DFT results

Compound	Space group	System	Functional	Remark	Result	measured
Al6PAs5	P3m1	-	SevenNet-l3i5 (machine-learned potential)	-	atomic volume 23.0 Å^3/atom	-
ordered CdSe0.5Te0.5	R3m	-	DFT-r2SCAN	-	shear modulus (VRH average) 14.95 GPa; modulus of elasticity (Hill average) 40.43 GPa; c11 70.02 GPa; c12 35.32 GPa; c13 31.56 GPa	-
Fe3Co3Zn2C2	P4mm	(001)-plane biaxial strain: +1%	DFT-PBEsol	-	calculated band gap 0.00 eV	-
MgZrTiO5	Amm2	-	DFT-HSE06	-	calculated minimum direct band gap 4.873 eV	-
HfNb2N3	P-3m1	lattice parameters set to TiNb2N3 values	DFT-PBEsol	-	average DOS within approximately ±0.2 eV of the Fermi level 0.368 states/eV per atom	-
InBSb2	R3m	-	DFT (LDA)	-	average DOS within approximately ±0.2 eV of the Fermi level 0.215 states/eV per atom; Fermi-surface average of v_F 4.322 10⁵ m/s	-
LaYO3	P3m1	-3.6% (11-20) biaxial strain, out-of-plane dimension fixed	B3LYP	-	calculated band gap 6.03 eV	-
Hf3ZrO8	I-42m	-	revPBE	-	calculated band gap 4.36 eV	-
β-cristobalite SiO2	I-42d	(001)-plane biaxial strain: +0.5%	GW (G₀W₀@PBE)	-	calculated minimum direct band gap 8.822 eV	unstrained SiO2 (P42/mnm): optical gap = 8.75 eV (single crystal, 290 K, optical absorption threshold)
GeSb2Se4	-	2D form	DFT-PBE	-	average nearest-neighbor distance 2.789 Å; vertical distance between the top and bottom atoms 10.57 Å; length of lattice vector a 4.017 Å; mean distance between the Se site and its first-shell neighbors 2.924 Å	-
CrN	I4/mmm	-	DFT-PBEsol	-	shear modulus (VRH average) 143.1 GPa; modulus of elasticity (Hill average) 365.2 GPa; highest spin magnetic moment among all atomic sites 2.132 μB; ν_H 0.276; longitudinal sound speed in the polycrystalline material 8.438 km s⁻¹; S-wave velocity of the polycrystalline material 4.695 km s⁻¹	CrN (B1-NaCl, Fm-3m): Young's modulus = 400 GPa; CrN (Fm-3m): Poisson's ratio = 0.22 (film); CrN (phase not stated): ordered moment = 2.36 μB (for Cr, 4.2 K, low-temperature distorted phase, neutron diffraction)
zincblende AlP	F-43m	(111)-plane biaxial strain: +3%	PET-OMat-S (machine-learned potential)	-	ΔE vs. the undeformed cell 20.65 meV atom⁻¹; average in-plane stress (σ_xx + σ_yy)/2 (tensile > 0) 5.051 GPa	-
HfN	P63/mmc	-3% biaxial strain in the (0001) plane	DFT-PBE	without LO-TO splitting	highest phonon wavenumber at q = 0 (without LO–TO splitting) 646 cm⁻¹	-
Li2BiPO6	R3	-	DFT-PBE	doubtful: it includes the strain energy of another functional's geometry	ΔE_f -1.53 eV per atom	-
GaAlN2	Cm	-	DFT-PBEsol	-	length of lattice vector a 11.55 Å; b lattice parameter 3.147 Å; unit-cell edge length c 7.456 Å; density 4.745 g/cm3; average nearest-neighbor distance 1.908 Å; lattice angle β of the conventional cell 105.0 degrees	-
ordered Ta0.4Nb0.6As	C2/m	-	DFT-PBEsol	-	ΔE_f -0.27 eV per atom	-